1. YScGaN3 (P3m1, No. 156), -2.25% biaxial strain in the (0001) plane, other dimensions held: DFT-LDA harmonic average of the effective mass of holes over crystal directions 0.601 mₑ
2. cuprite (dicopper oxide), +0.5% biaxial strain in the (001) plane: MS2 harmonic average of the effective mass of holes over crystal directions 0.333 mₑ; vs expt.: unstrained Cu2O (cuprite, Pn-3m): hole mass = 0.7 m_e (single crystal, 1.2 K, magneto-absorption up to 32 T with exciton level fit)
3. wurtzite cadmium(II) selenide, at 1 GPa: rSCAN harmonic average of the effective mass of holes over crystal directions 0.265 mₑ; vs expt.: CdSe (P63mc) at ambient pressure: hole mass = 0.6 m_e (density-of-states)
4. wurtzite AlSb (P63mc): LAK harmonic average of the effective mass of holes over crystal directions 0.225 mₑ; vs expt.: AlSb (F-43m): hole mass = 0.39 m_e
5. half-Heusler HfPdSn (F-43m): DFT (PBEsol) harmonic average of the effective mass of holes over crystal directions 0.505 mₑ
6. ScInN2 (P-4m2), +1% biaxial strain in the (001) plane: rSCAN harmonic average of the effective mass of holes over crystal directions 1.180 mₑ, strain energy 0.949 meV/atom, average of the two in-plane principal stresses (tension taken as positive) 1.244 GPa
7. zinc-blende BP (F-43m), at 6 GPa: TPSS harmonic average of the effective mass of holes over crystal directions 0.292 mₑ
8. caesium bromide (Fm-3m, No. 225), on the lattice of CsI: DFT-LDA (remark: doubtful) harmonic average of the effective mass of holes over crystal directions 1.799 mₑ
9. KO3Br (R3m), +2.4% biaxial strain in the (0001) plane: WC harmonic average of the effective mass of holes over crystal directions 3.488 mₑ
10. HfSnC2 (P-4m2, No. 115): AM05 harmonic average of the effective mass of holes over crystal directions 0.559 mₑ
11. lithium fluoride (Fm-3m, No. 225), +1% biaxial strain in the (111) plane, other dimensions held: DFT (PBEsol) (remark: doubtful) harmonic average of the effective mass of holes over crystal directions 2.297 mₑ
12. half-Heusler titanium nickel stannide: DFT (r2SCAN) harmonic average of the effective mass of holes over crystal directions 0.856 mₑ
13. zinc-blende ZnS: DFT (PBEsol) harmonic average of the effective mass of holes over crystal directions 0.355 mₑ, polycrystalline shear modulus in the Voigt-Reuss-Hill approximation 34.53 GPa, Young's modulus (Voigt–Reuss–Hill average) 90.55 GPa, elastic stiffness c11 107.8 GPa, elastic stiffness c12 66.02 GPa; vs expt.: hole mass = 0.59 m_e (zincblende, 300 K), shear modulus = 32.3 GPa (sphalerite), Young's modulus = 87.6 GPa, C11 = 107.9 GPa (cubic, single crystal, 298 K), C12 = 62.7 GPa (zinc blende)
14. zinc-blende AlP (F-43m), +2.4% uniaxial strain along [001], other dimensions held: r2SCAN+D4 harmonic average of the effective mass of holes over crystal directions 0.363 mₑ, strain energy 5.007 meV/atom, axial stress under uniaxial loading (tensile positive) 3.295 GPa
15. potassium bromoplatinite (P4/mmm, No. 123), +1% biaxial strain in the (001) plane: DFT (r2SCAN) (remark: doubtful) harmonic average of the effective mass of holes over crystal directions 3.749 mₑ
16. YGaN2 (P-4m2, No. 115): DFT (PBEsol) harmonic average of the effective mass of holes over crystal directions 1.358 mₑ, polycrystalline shear modulus in the Voigt-Reuss-Hill approximation 32.62 GPa, Young's modulus (Voigt–Reuss–Hill average) 90.67 GPa, elastic stiffness c11 224.7 GPa, elastic stiffness c12 67.50 GPa
17. RbLiSe (P4/nmm, No. 129), on the lattice of RbLiS: DFT (r2SCAN) harmonic average of the effective mass of holes over crystal directions 0.843 mₑ
18. LiBaAs (P-6m2), at 0.5 GPa: LDA (VWN) harmonic average of the effective mass of holes over crystal directions 0.133 mₑ
19. NaN3 (R-3m), at 10 GPa: mBJ harmonic average of the effective mass of holes over crystal directions 2.005 mₑ
20. 3C-carborundum (F-43m, No. 216), +2% uniaxial strain along [001], other dimensions held: DFT (PBE) (remark: doubtful) harmonic average of the effective mass of holes over crystal directions 0.484 mₑ; vs expt.: unstrained SiC (3C, F-43m): hole mass = 0.45 m_e
21. InAl2N3 (I-4m2, No. 119), -1.5% biaxial strain in the (001) plane: DFT (PBEsol) (remark: doubtful) harmonic average of the effective mass of holes over crystal directions 0.500 mₑ
22. zinc-blende ZnSe, at 0.5 GPa: DFT (PBEsol) harmonic average of the effective mass of holes over crystal directions 0.219 mₑ; vs expt.: ZnSe (zincblende, F-43m) at ambient pressure: hole mass = 0.6 m_e (300 K)
23. TiSi2C3 (I-4m2, No. 119): DFT (PBEsol) harmonic average of the effective mass of holes over crystal directions 0.712 mₑ, polycrystalline shear modulus in the Voigt-Reuss-Hill approximation 81.12 GPa, Young's modulus (Voigt–Reuss–Hill average) 214.4 GPa, elastic stiffness c11 405.1 GPa, elastic stiffness c12 51.88 GPa
24. B1 barium monosulfide, +0.5% biaxial strain in the (001) plane: DFT (PBEsol) harmonic average of the effective mass of holes over crystal directions 0.550 mₑ, polycrystalline shear modulus in the Voigt-Reuss-Hill approximation 25.71 GPa, Young's modulus (Voigt–Reuss–Hill average) 64.76 GPa, strain energy 0.482 meV/atom, average of the two in-plane principal stresses (tension taken as positive) 0.561 GPa
25. c-boron nitride: PBE+D3(BJ) harmonic average of the effective mass of holes over crystal directions 0.522 mₑ
26. cubic tripotassium bismuthide: DFT (r2SCAN) harmonic average of the effective mass of holes over crystal directions 0.363 mₑ
27. half-Heusler ZrCoSb (F-43m, No. 216): DFT-LDA harmonic average of the effective mass of holes over crystal directions 1.213 mₑ
28. zinc-blende indium monophosphide, -1.5% biaxial strain in the (001) plane: GLLB-SC harmonic average of the effective mass of holes over crystal directions 0.184 mₑ; vs expt.: unstrained InP (sphalerite, F-43m): hole mass = 0.4 m_e
29. antifluorite Li2Se (Fm-3m): r2SCAN+D4 harmonic average of the effective mass of holes over crystal directions 0.617 mₑ
30. calcium dicarbide (I4/mmm, No. 139), at 5 GPa: SCAN (remark: doubtful) harmonic average of the effective mass of holes over crystal directions 2.080 mₑ
31. rock-salt BaTe (Fm-3m), +1% biaxial strain in the (110) plane: mBJ harmonic average of the effective mass of holes over crystal directions 0.484 mₑ
32. KNa3I4 (Pm-3m): DFT (PBEsol) harmonic average of the effective mass of holes over crystal directions 0.791 mₑ, polycrystalline shear modulus in the Voigt-Reuss-Hill approximation 7.99 GPa, Young's modulus (Voigt–Reuss–Hill average) 20.48 GPa, largest normal-mode wavenumber at the simulation cell's Brillouin-zone center 155.0 cm-1, ΔH_mix relative to NaI (Fm-3m) and KI (Fm-3m) 24.41 meV/atom, ν_VRH 0.281